Ag2MgGeTe4 (space group Fmm2) by DFT (r2SCAN) → volume 31.9 Å3/atom
Pb4Pd (space group Ccce) by DFT (r2SCAN) → volume 27.7 Å3/atom
HgAsSb (space group P3m1), +2% equibiaxial strain in (0001) by SevenNet-0+D3(BJ) (machine-learned potential) → volume 24.8 Å3/atom
TaCoPd6 (space group P-6m2) by PET-OMat-S (machine-learned potential) → volume 15.0 Å3/atom
Fe2CrCSn (space group P4/mmm) by DFT (PBEsol) → volume 11.3 Å3/atom
ZrAl2BaO6 (space group P21/c), under 10 GPa pressure by PET-OMat-S (machine-learned potential) → volume 13.0 Å3/atom
Ga2InPdLa (space group Imm2) by DFT (PBEsol) → volume 21.1 Å3/atom
WNbPt2 (space group Cmmm) by DFT (PBEsol) → volume 15.4 Å3/atom
Sr (space group Im-3m) by DFT (PBEsol) → volume 51.1 Å3/atom; vs measured: Sr (Fm-3m): volume 56.32 Å³/atom (diffraction)
Zn5Te2SSe2 (space group P1), P1-ordered, unlike-pair fraction 67% by hybrid DFT (HSE06) → volume 24.6 Å3/atom
IrTi3N (space group Pm-3m) by r2SCAN-L → volume 13.5 Å3/atom
TlTaF6 (space group R-3m) by hybrid DFT (HSE06) → volume 19.0 Å3/atom
zirconium monogermanide (space group P63/mmc), wurtzite-type initial configuration by DFT (PBEsol) → volume 24.5 Å3/atom
Zr2SiC (space group P63/mmc) by DFT (PBEsol) → volume 15.8 Å3/atom
wurtzite BeO (space group P63mc), -2.4% uniaxial strain along [1-100] by r2SCAN+rVV10 → volume 6.8 Å3/atom; vs measured: unstrained BeO (P63mc): volume 6.90 Å³/atom (diffraction)
C6H9AlF3NO (space group P21/c) by rVV10 (remark: doubtful: two programs disagree under rVV10) → volume 9.8 Å3/atom
NiPtFe2Si4 (space group Amm2) by PET-OMat-S (machine-learned potential) → volume 12.4 Å3/atom
CuPS3 (space group P42/mnm) by DFT (PBEsol) → volume 20.4 Å3/atom
tungsten digermanide (space group I4/mmm) by optB88-vdW → volume 15.9 Å3/atom
In3Ga4Sb3As4 (space group R3m), -1% biaxial strain in the (10-10) plane by DFT (r2SCAN) → volume 27.5 Å3/atom
carbon dioxide (space group C2/c) by rVV10 → volume 15.2 Å3/atom; vs measured: CO2 (Pa-3): volume 14.82 Å³/atom (150 K, diffraction)
lanthanum dicarbide (space group C2/c) by PET-OMat-S (machine-learned potential) → volume 17.2 Å3/atom; vs measured: LaC2 (I4/mmm): volume 16.95 Å³/atom (diffraction)
V2TeSe6 (space group C2/m) by rev-vdW-DF2 → volume 22.7 Å3/atom
MoTi3N4 (space group R-3m), +1% equibiaxial strain in (0001) by GFN1-xTB (tight binding) → volume 9.8 Å3/atom